Computed values

Calculations on TiTa2NbO8 (Cmm2, orthorhombic) with GGA-PBE yield a calculated band gap of 0.00 eV.
Calculations on Cd2ZnCl6 (C2/m, monoclinic) ((010) plane strained biaxially by -0.8%) with HSE06@PBE yield a calculated band gap of 4.90 eV.
Calculations on beta-mercury sulfide (F-43m, cubic) with B3PW91 yield a calculated band gap of 0.38 eV. In experiments on HgS (F-43m), the optical gap is 0.54 eV (film, absorption edge from transmission and reflection).
With HSE, we obtain for Ga2Al5As5Sb2 (R3m, rhombohedral) a calculated band gap of 0.88 eV.
With HSE, we obtain for GaTaAs2Br2 (Pm, monoclinic) (at a pressure of 1 GPa) a calculated band gap of 0.71 eV.
With PBE0, we obtain for double perovskite Cs2AgInBr6 (Fm-3m) a calculated band gap of 1.88 eV. Experimentally, it has an optical gap of 2.36 eV (powder, diffuse reflectance).
With HSEsol, we obtain for TaNb2VO10 (Pm, monoclinic) a calculated band gap of 2.87 eV.
With HSE06@PBE, we obtain for InAlN2 (P-6m2, hexagonal) a calculated band gap of 1.74 eV. Measurements on Al0.5In0.5N (alloy, wurtzite, P63mc) find an optical gap of 2.56 eV (film, sputtered on sapphire, degenerate n-type 10^20-10^21 cm-3, Burstein-Moss shifted).
Calculations on Sn8S3Se3Te2 (Pm, monoclinic) (+3% [100] uniaxial strain) with GGA-PBE (remark: doubtful: the k-points may have missed a band edge, or a crossing of bands) yield a calculated band gap of 0.36 eV.
Calculations on InAlPAs (Pmm2, orthorhombic) (+1% [100] uniaxial strain) with PBEsol+D3(BJ) yield a calculated band gap of 1.08 eV.
Calculations on CuSbTe2 (P-4m2) with r²SCAN+D3(BJ) yield a calculated band gap of 0.00 eV.
With HSE06@PBE, we obtain for InAlSb2 (P-4m2, tetragonal) a calculated band gap of 0.87 eV.
With HSE03, we obtain for ScInO3 (R3c) (on the lattice of ScBiO3) a calculated band gap of 3.27 eV.
Calculations on YScSi2O7 (C2, monoclinic) with GW (G0W0 from PBEsol) yield a calculated band gap of 7.46 eV.
With GGA-PBE, we obtain for Mn2InB2 (Cmmm, orthorhombic) a calculated band gap of 0.00 eV.
With r²SCAN, we obtain for Ir3Co7 (P3m1) a calculated band gap of 0.00 eV.
Calculations on InGa3Sb4 (P-43m, cubic) ((111) plane strained biaxially by -1.5%) with B3LYP (remark: doubtful: the run may have ended in a false, metastable or unconverged electronic or spin state) yield a calculated band gap of 0.62 eV. In the lab, unstrained Ga0.75In0.25Sb (alloy, F-43m) shows a band gap of 0.5 eV (polycrystal, 300 K, electrical and optical).
With GGA-PBE, we obtain for Ga8N5P3 (P3m1) (+1.5% biaxial strain in the (0001) plane) a calculated band gap of 0.00 eV.
Calculations on vanadyl molybdate (Amm2, orthorhombic) with GGA-PBEsol yield a calculated band gap of 0.00 eV. When VMoO5 (P4/n) is measured, the band gap is 1.6 eV (photoacoustic spectroscopy).
Calculations on berlinite aluminium phosphate with r²SCAN yield a calculated band gap of 6.26 eV. In the lab, AlPO4 (phase not stated) shows an optical gap of 8.1 eV.
With LDA, we obtain for TaMoRu3Co3 (Pm, monoclinic) a calculated band gap of 0.00 eV.
With GW (G0W0 from PBEsol), we obtain for GaAlO3 (R3m) (-3% uniaxial strain along [1-100]) a calculated band gap of 4.00 eV. When GaAlO3 (alloy, R-3c) is measured, the band gap is 6.45 eV (film, XPS energy-loss onset).
Calculations on hexagonal Pd2Ge (P-62m, hexagonal) with GGA-PBE yield a calculated band gap of 0.00 eV.
With PBE+D3(BJ), we obtain for AgSe3 (P4/mmm, tetragonal) a calculated band gap of 0.00 eV.